Calculated properties

manganese [P63/mmc], at 15 GPa by r²SCAN -> lattice parameter along the a axis 2.424 angstrom, c 11.77 angstrom, crystal density 9.136 g/cm^3, mean nearest-neighbor separation 2.406 angstrom, shortest bond length from Mn to its first coordination sphere 2.403 angstrom, maximum distance from Mn to its first-shell neighbors 2.424 angstrom [experimental value: Mn (I-43m) at ambient pressure: density = 7.43 g/cm³]
RuNi2Cu3 [Pm] by r²SCAN -> lattice parameter along the a axis 4.395 angstrom, b-axis lattice constant 2.525 angstrom, c 6.226 angstrom, crystal density 9.832 g/cm^3, mean nearest-neighbor separation 2.489 angstrom, interaxial angle β in the conventional cell 90.21 deg
CuGaCl4 [I-4] by GGA-PBEsol -> lattice parameter along the a axis 5.438 angstrom, c 10.09 angstrom, crystal density 3.062 g/cm^3, mean nearest-neighbor separation 2.232 angstrom
ordered W0.75Mo0.25Se1.5Te0.5 [Pmm2] by r2SCAN+D3(BJ) -> lattice parameter along the a axis 3.359 angstrom, b-axis lattice constant 13.41 angstrom, c 5.811 angstrom, crystal density 8.734 g/cm^3, mean nearest-neighbor separation 2.561 angstrom, shortest bond length from Se to its first coordination sphere 2.522 angstrom
CaAg2 [Imma], +2% isotropic strain within the (001) plane by r²SCAN -> lattice parameter along the a axis 4.776 angstrom, b-axis lattice constant 7.439 angstrom, c 7.949 angstrom, crystal density 6.017 g/cm^3, mean nearest-neighbor separation 2.901 angstrom, shortest bond length from Ca to its first coordination sphere 3.231 angstrom [experimental value: CaAg2 (Imma): a = 4.68, b = 7.26, c = 8.14 Å (diffraction, on the paper's own axes)]
Ba2NiP2 [I4/mmm], at 3 GPa by r²SCAN -> lattice parameter along the a axis 4.524 angstrom, c 14.41 angstrom, crystal density 4.450 g/cm^3, mean nearest-neighbor separation 2.513 angstrom, shortest bond length from P to its first coordination sphere 2.087 angstrom, maximum distance from P to its first-shell neighbors 2.087 angstrom
Pb2SiGe2 [Cm], -1% [100] uniaxial strain by r²SCAN -> lattice parameter along the a axis 22.44 angstrom, b-axis lattice constant 4.238 angstrom, c 6.232 angstrom, crystal density 6.826 g/cm^3, mean nearest-neighbor separation 2.535 angstrom, shortest bond length from Ge to its first coordination sphere 2.389 angstrom
SrIrGe3 [I4mm], -0.75% [110] uniaxial strain by r²SCAN -> lattice parameter along the a axis 4.469 angstrom, c 10.13 angstrom, crystal density 8.174 g/cm^3, mean nearest-neighbor separation 2.604 angstrom, shortest bond length from Sr to its first coordination sphere 3.268 angstrom, maximum distance from Sr to its first-shell neighbors 3.547 angstrom
MnFe5CoGe [P2/m] by r²SCAN -> lattice parameter along the a axis 7.044 angstrom, b-axis lattice constant 4.047 angstrom, c 7.089 angstrom, crystal density 8.127 g/cm^3, mean nearest-neighbor separation 2.451 angstrom, interaxial angle β in the conventional cell 109.7 deg
Ag2HgGeSe2Te2 [P1] by GGA-PBEsol -> lattice parameter along the a axis 7.382 angstrom, b-axis lattice constant 7.434 angstrom, c 8.848 angstrom, crystal density 6.484 g/cm^3, mean nearest-neighbor separation 2.545 angstrom
MnFeCo3PtNi2 [P2/m] by GGA-PBEsol -> lattice parameter along the a axis 5.065 angstrom, b-axis lattice constant 3.528 angstrom, c 5.085 angstrom, crystal density 10.97 g/cm^3, mean nearest-neighbor separation 2.469 angstrom, interaxial angle β in the conventional cell 90.19 deg
Ir6NiRu [Cmmm], -1.2% isotropic strain within the (001) plane by r²SCAN -> lattice parameter along the a axis 5.324 angstrom, b-axis lattice constant 7.524 angstrom, c 5.423 angstrom, crystal density 20.07 g/cm^3, mean nearest-neighbor separation 2.662 angstrom, shortest bond length from Ru to its first coordination sphere 2.662 angstrom
Rh5Al3 [Cmmm], -1% isotropic strain within the (010) plane by r²SCAN -> lattice parameter along the a axis 6.310 angstrom, b-axis lattice constant 8.358 angstrom, c 4.053 angstrom, crystal density 9.252 g/cm^3, mean nearest-neighbor separation 2.543 angstrom, shortest bond length from Rh to its first coordination sphere 2.477 angstrom
Mg2RuH6 [Fm-3m], at 12 GPa by HSE -> lattice parameter along the a axis 6.331 angstrom, crystal density 4.077 g/cm^3, mean nearest-neighbor separation 1.783 angstrom, shortest bond length from Mg to its first coordination sphere 2.239 angstrom, maximum distance from Mg to its first-shell neighbors 2.239 angstrom, volume strain ε_V -10.82 %
MnFeGe [Pmmn], at 6 GPa by r²SCAN -> lattice parameter along the a axis 3.069 angstrom, b-axis lattice constant 3.840 angstrom, c 6.519 angstrom, crystal density 7.929 g/cm^3, mean nearest-neighbor separation 2.421 angstrom, shortest bond length from Mn to its first coordination sphere 2.435 angstrom
C7H6N4Se [P-1] by rVV10 -> lattice parameter along the a axis 3.828 angstrom, b-axis lattice constant 8.333 angstrom, c 12.49 angstrom, crystal density 1.915 g/cm^3, mean nearest-neighbor separation 1.246 angstrom
C10H14O4Pt [P-1] by r2SCAN+D3(BJ) -> lattice parameter along the a axis 5.737 angstrom, b-axis lattice constant 6.822 angstrom, c 7.904 angstrom, crystal density 2.471 g/cm^3, mean nearest-neighbor separation 1.172 angstrom, shortest bond length from Pt to its first coordination sphere 1.986 angstrom [experimental value: a = 5.724, b = 7.075, c = 7.942 Å (single crystal, 200 K, single-crystal X-ray diffraction, on the paper's own axes)]
CsSbN2 [Fd-3m], at 1 GPa by HSE -> lattice parameter along the a axis 8.839 angstrom, crystal density 5.439 g/cm^3, mean nearest-neighbor separation 2.351 angstrom, shortest bond length from N to its first coordination sphere 1.914 angstrom, maximum distance from N to its first-shell neighbors 1.914 angstrom, volume strain ε_V -0.972 %
C4H12F4O2S2Sn2 [P-1] by HSE06+D3 -> lattice parameter along the a axis 5.722 angstrom, b-axis lattice constant 7.824 angstrom, c 7.881 angstrom, crystal density 2.486 g/cm^3, mean nearest-neighbor separation 1.384 angstrom [experimental value: a = 5.672, b = 7.76, c = 7.88 Å (single crystal, 100 K, single-crystal X-ray diffraction, on the paper's own axes)]
ordered WSe1.25Te0.75 [P3m1] by r2SCAN+D3(BJ) -> lattice parameter along the a axis 3.384 angstrom, c 26.96 angstrom, crystal density 9.396 g/cm^3, mean nearest-neighbor separation 2.583 angstrom, shortest bond length from W to its first coordination sphere 2.540 angstrom, maximum distance from W to its first-shell neighbors 2.705 angstrom
CaMgMo2N6 [P1], -1% isotropic strain within the (010) plane by r²SCAN -> lattice parameter along the a axis 3.600 angstrom, b-axis lattice constant 5.483 angstrom, c 7.346 angstrom, crystal density 4.086 g/cm^3, mean nearest-neighbor separation 1.819 angstrom, shortest bond length from Ca to its first coordination sphere 2.389 angstrom
C12H6N2O2S [P21/c], at 4 GPa by HSE06+D3 -> lattice parameter along the a axis 4.157 angstrom, b-axis lattice constant 20.16 angstrom, c 10.60 angstrom, crystal density 1.901 g/cm^3, mean nearest-neighbor separation 1.213 angstrom, shortest bond length from H to its first coordination sphere 1.077 angstrom [experimental value: C12H6N2O2S (P21/c): a = 4.43 Å (single crystal, 120 K, single-crystal X-ray diffraction, on the paper's own axes)]
Fe2Pt3Ni3 [Cm] by r²SCAN -> lattice parameter along the a axis 17.00 angstrom, b-axis lattice constant 2.678 angstrom, c 4.580 angstrom, crystal density 13.95 g/cm^3, mean nearest-neighbor separation 2.521 angstrom, interaxial angle β in the conventional cell 94.68 deg
B1 hafnium nitride, +1.2% [111] uniaxial strain by r²SCAN -> lattice parameter along the a axis 4.533 angstrom, crystal density 13.73 g/cm^3, mean nearest-neighbor separation 2.266 angstrom, shortest bond length from Hf to its first coordination sphere 2.266 angstrom, maximum distance from Hf to its first-shell neighbors 2.266 angstrom, mean lateral strain ε_lat -0.359 % [experimental value: unstrained HfN (Fm-3m): density = 14 g/cm³; unstrained HfN (rock-salt, Fm-3m): a = 4.54 Å]